Simulation summary

crystal; symmetry; system; functional; remark; result; observed
Zr4P3N; Pm-3m; -; DFT (PBEsol); doubtful: the cell and its end members may not have kept one structure; energy of mixing from ZrP and ZrN in the Fm-3m structure 259.8 meV/atom; -
Mn2CoAl; F-43m; +3% biaxial (110) strain at constant perpendicular cell length; rev-vdW-DF2; -; magnetic moment 1.89 μB per atom; unstrained Mn2CoAl (F-43m): saturation moment per atom 0.4825 μB (polycrystal, spontaneous magnetisation from isotherms at 2 K up to 10 T)
ordered Sn0.2Ge0.8; R3m; +0.8% uniaxial strain parallel to [0001]; DFT (PBEsol); -; volume 25.3 Å³ per atom; -
SnO2 (stannic oxide); Cc; -; r2SCAN meta-GGA; -; "density 3.735 g/cm³; mean distance to the nearest neighbour 1.936 Å; lattice constant a 5.662 Å; lattice constant b 9.976 Å; lattice constant c 9.490 Å; β of the conventional cell 90.78 °"; SnO2 (cassiterite, P42/mnm): density 6.95 g/cm³ (single crystal)
β-tungstic oxide; Pbcn; external pressure of 9 GPa; DFT (PBEsol); -; volume 11.9 Å³ per atom; WO3 (P21/c) at ambient pressure: volume 13.22 Å³/atom (diffraction)
GaS (gallium(II) sulfide); Pnnm; -1% uniaxial strain parallel to [100]; PBEsol+D3(BJ); -; calculated smallest direct gap 2.047 eV; unstrained GaS (hexagonal, P63/mmc): smallest direct gap 3.05 eV
Ba3SrSSe3; Pmmm; -; DFT (PBEsol); -; "longitudinal speed of sound in a polycrystal 3.958 km/s; transverse speed of sound in a polycrystal 2.262 km/s; elastic Debye temperature 233.4 K"; -
ordered AlP0.5As0.375Sb0.125; P3m1; -1.5% uniaxial strain parallel to [11-20]; HSE06 hybrid DFT; -; "calculated smallest direct gap 1.109 eV; energy relative to the unstrained cell 1.975 meV/atom; uniaxial stress, positive in tension -1.877 GPa"; -
BaLaCd2Sn2; P-3m1; constrained to the BaLaAu2Sn2 lattice; r2SCAN meta-GGA; -; resistivity times mean free path, ρλ (along c) 99.21 10⁻¹⁶ Ω m²; -
InAl3Sb4; P3m1; +3% biaxial strain in the (11-20) plane, other dimensions held; PET-OMat-S (machine-learned potential); without LO-TO splitting; highest zone-center phonon 285 cm⁻¹; -
Mg2CdSe3; Cc; -; DD-r2SCANH; -; calculated band gap 3.50 eV; -
Ti3Cu4; I4/mmm; +1% uniaxial strain parallel to [001]; HSE06 hybrid DFT; -; calculated band gap 0.00 eV; -